DFT results

crystal  space group  system  method  remark  result  measured
ZrNb4TaN6  P3m1, #156  -  GGA-PBE  -  density of states within about 0.4 eV of the Fermi energy 0.417 states/eV per atom  -
27R-SiC  R3m  -  GGA-PBEsol  -  unit cell dimension a 3.080 Å; c 68.04 Å; crystal density 3.216 g/cm³; avg. NN distance r_NN 1.886 Å  a = 3.08, c = 68 Å (27R), density = 3.21 g/cm³ (27R)
W2MoO9  P-3m1  -1.6% uniaxial strain along [0001]  GGA-PBEsol  -  E_strain 2.067 meV per atom; applied uniaxial stress (σ > 0 for tension) -2.886 GPa  -
ordered Sn0.5Ge0.1Si0.4  Imm2, #44  -  PET-OMat-S (machine-learned potential)  -  lowest zone-centre optic mode frequency (negative when imaginary) 53.02 cm-1  -
GaTaCl8  P2, #3  on the lattice of InTaCl8  PBE+D3(BJ)  doubtful  Ga-site bond length averaged over the 4 nearest neighbours 2.250 Å  -
TbSnAs  P-6m2, #187  -  MACE-MPA-0 (machine-learned potential)  -  ΔE_f -0.51 eV atom⁻¹  -
RuNi  P4/mmm, #123  +4.5% shear strain between [001] and [100]  r²SCAN  -  lowest zone-centre optic mode frequency (negative when imaginary) 164.9 cm-1  -
Fe2CoNi  P-6m2, #187  +2% biaxial strain in the (11-20) plane, other dimensions held  GGA-PBEsol  -  magnetic moment per atom 1.75 μB per atom  -
Ni8GeSi7  Pm  -  r²SCAN  -  density of states within about 0.4 eV of the Fermi energy 0.264 states/eV per atom  -
Cu6GaSn  Pmm2, #25  -0.8% biaxial strain in the (001) plane  PET-OMAD-S (machine-learned potential)  -  cell volume per atom 12.8 Å^3/atom  -
CdSn4S2Te3  I4mm, #107  -  r²SCAN  -  density of states within about 0.2 eV of the Fermi energy 0.147 states/eV per atom  -
InGaP2  P3m1  -  GW (G0W0 from PBE)  -  calculated minimum direct band gap 1.372 eV  Ga0.5In0.5P (alloy, F-43m): band gap = 1.98 eV
SnO  Cmc21  -  PBE+D3(BJ)  -  calculated minimum direct band gap 1.523 eV  SnO (P4/nmm): smallest direct gap = 2.27 eV
Hf2SnGeO8  Immm, #71  +2.4% uniaxial strain along [100]  DFT-LDA  -  calculated minimum direct band gap 1.601 eV  -
tetragonal TaRu  -  -  revTPSS  -  cell volume per atom 15.6 Å^3/atom  volume = 15.37 Å³/atom (diffraction)
CaTi2GeO6  Fm-3m, #225  at 9 GPa  optB88-vdW  -  m_e* 0.54 m_0  -
cubic double perovskite Ba2CaMoO6  -  -  SevenNet-0 (machine-learned potential)  -  lowest zone-centre optic mode frequency (negative when imaginary) -68.76 cm-1  -
Zr2Rh4AlPb  R-3m, #166  -  GGA-PBEsol  -  density of states within about 0.2 eV of the Fermi energy 0.626 states/eV per atom  -
ordered HfSe1.5S1.5  -  isolated sheet  GGA-PBE  -  unit cell dimension a 3.685 Å; cell length b 5.323 Å; avg. NN distance r_NN 2.451 Å; thickness between the outermost atoms 6.094 Å  -
GaAl5N3P3  P3m1, #156  -  r²SCAN  -  Voigt–Reuss–Hill shear modulus 67.92 GPa; Hill-averaged Young's modulus 171.9 GPa; single-crystal elastic constant C11 211.0 GPa; single-crystal elastic constant C12 70.95 GPa; single-crystal elastic constant C13 72.42 GPa; single-crystal elastic constant C33 251.2 GPa  -
GeSi5  P-3m1, #164  -  DFT-LDA  -  cell volume per atom 19.9 Å^3/atom  -
KRbY2Cd2As4  Cm  +3% biaxial strain in the (001) plane  HSE06@PBE  -  calculated minimum direct band gap 1.198 eV  -
SnWO5  Pm  +1.5% biaxial strain in the (001) plane, other dimensions held  GGA-PBEsol  -  avg. NN distance r_NN 1.906 Å; shortest Sn–neighbor distance in the first coordination shell 1.963 Å; first-shell Sn bond distance (max.) 2.192 Å  -
La3AgGeS7  P6_3, #173  +1% biaxial strain in the (0001) plane  r²SCAN  -  unit cell dimension a 10.59 Å; c 5.825 Å; crystal density 4.819 g/cm³; avg. NN distance r_NN 2.475 Å; shortest Ag–neighbor distance in the first coordination shell 2.456 Å; first-shell Ag bond distance (max.) 2.456 Å  unstrained La3AgGeS7 (hexagonal, P63): a = 10.36 Å, density = 4.966 g/cm³ (calculated from X-ray cell)
ordered TaS0.5Se1.5  R3m, #160  +3% biaxial strain in the (0001) plane  PBE+D3(BJ)  -  unit cell dimension a 6.996 Å; c 18.34 Å; crystal density 8.087 g/cm³; avg. NN distance r_NN 2.548 Å; shortest S–neighbor distance in the first coordination shell 2.467 Å; first-shell S bond distance (max.) 2.472 Å  -
CdMnAsCl  R3m  -2% biaxial strain in the (10-10) plane  GGA-PBE  not the ground state; doubtful  density of states within about 0.2 eV of the Fermi energy 0.381 states/eV per atom; spin polarization ratio near the Fermi energy -42.11 %  -
MnFe2Co4Ni5  Pmmm  +3.6% uniaxial strain along [001]  vdW-DF  -  density of states within about 0.4 eV of the Fermi energy 1.012 states/eV per atom; spin polarization ratio near the Fermi energy -25.70 %; maximum atom-resolved spin moment 2.757 μ_B  -
W2Mn3Si  P6_3/mmc, #194  -  GGA-PBEsol  -  magnetic moment per atom 0.64 μB per atom  -
Mo2Ru3Co  Cm, #8  +2.4% uniaxial strain along [010]  SevenNet-l3i5 (machine-learned potential)  -  cell volume per atom 14.2 Å^3/atom  -
BaCaHf2O6  P4/mmm, #123  -  r²SCAN  -  lowest zone-centre optic mode frequency (negative when imaginary) -131.3 cm-1  -
CsN2  I4/mmm, #139  -  GGA-PBEsol  -  density of states within about 0.2 eV of the Fermi energy 0.626 states/eV per atom; average electron speed at the Fermi level 3.823 10⁵ m/s  -
ordered Sn0.25Ge0.75Se  -  isolated sheet  rSCAN  doubtful: it relaxed to a cell whose proportions differ from the given one's by over 8%  CBM depth below vacuum 3.36 eV  -